DFT results

PtPd3Ni2Si3 (Amm2) by LDA (remark: doubtful: it includes the strain energy of another functional's geometry) → E_f -0.70 eV/atom
MgAg5Al4 (P4/mmm) by r2SCAN-L → E_f 0.03 eV/atom
Cl (I-43m) by mBEEF → effective mass of electrons 1.23 mₑ
In4GeO4 (Cmc2_1) by HSE06 → theoretical VBM–CBM gap 1.58 eV
MgMnRhPt (F-43m) by r2SCAN+rVV10 → magnetization M 1.14 μB/atom
Pb5Se5Te (C2/m) by HSE06 (remark: doubtful: it includes the strain energy of another functional's geometry) → E_f -0.37 eV/atom
CO (Pnma), at a pressure of 1 GPa by HSE06+D3 → effective mass of electrons 1.17 mₑ
Pd2InPb3 (Fmm2) by PET-OMAD-S (machine-learned potential) → bulk modulus K 74 GPa
Hg2Zn2SeTe3 (P-4m2) by PBEsol+D3(BJ) → volume per atom 28.5 Å³ per atom
Li2FeGeSe4 (Pmn21) by PET-OMat-S (machine-learned potential) → E_f -0.62 eV/atom
cubic perovskite BaBiO3 by MACE-MPA-0 (machine-learned potential) → longitudinal sound speed in the polycrystalline material 5.036 km s⁻¹, shear sound speed (polycrystalline) 2.804 km s⁻¹, Debye temperature from elastic constants 359.4 K
La5CoSn (P4/mmm), -3.6% (001) biaxial strain by r2SCAN-L → reflectivity R(λ = 589 nm) 59.10 %, optical constant n at 589 nm 2.677, imaginary part of the refractive index at 589 nm 3.558, optical constant n at 193 nm 0.701, imaginary part of the refractive index at 193 nm 2.084
Ti2NbCo8Al (Fmmm) by HSE06 → theoretical VBM–CBM gap 0.00 eV
Hf2TiS4Se2 (Cm), -0.5% (001) biaxial strain by HSE06+D3 → volume per atom 22.4 Å³ per atom
CaLa2IrO6 (R-3) by vdW-DF-cx → DOS near E_F (about ±0.2 eV) 0.517 states/eV per atom, spin polarization near E_F -79.42 %, maximum site-projected spin moment 0.575 Bohr magnetons
CrSCl (Pmmn) by r2SCAN+rVV10 → volume per atom 19.8 Å³ per atom
CO2 (Pnma), at a pressure of 1 GPa by r2SCAN+D3(BJ) → volume per atom 12.9 Å³ per atom [observed: CO2 (Pa-3) at ambient pressure: volume = 14.82 Å³/atom (150 K, diffraction)]
Cu2CoAl3 (P4/mmm) by HSE06 → theoretical VBM–CBM gap 0.00 eV
Y2CBrCl (Cm), Cm-ordered by vdW-DF2 (remark: doubtful) → direction-averaged hole mass m_h (harmonic mean) 0.916 mₑ
MoPtAu (Cmmm) by PET-OMat-S (machine-learned potential) → arithmetic mean of the Voigt and Reuss shear moduli 52.53 GPa, isotropic Young's modulus in the Voigt–Reuss–Hill (VRH) scheme 143.9 GPa, polycrystalline Poisson's ratio ν (Hill average) 0.370, longitudinal sound speed in the polycrystalline material 3.909 km s⁻¹, shear sound speed (polycrystalline) 1.776 km s⁻¹, Debye temperature from elastic constants 235.5 K
ScCu7O12 (Im-3) by PBEsol → DOS near E_F (about ±0.4 eV) 0.435 states/eV per atom
B6NP5 (Pmm2) by PBEsol → volume per atom 10.6 Å³ per atom
AuNiF6 (P3) by r2SCAN → volume per atom 12.5 Å³ per atom
Li3AsO4 (P-43n), -1.5% (001) biaxial strain by r2SCAN → strong-absorption onset (α = 10 μm⁻¹) 5.731 eV, reflectivity R(λ = 589 nm) 7.291 %, optical constant n at 589 nm 1.740, imaginary part of the refractive index at 589 nm 0.000, optical constant n at 193 nm 2.109, imaginary part of the refractive index at 193 nm 0.309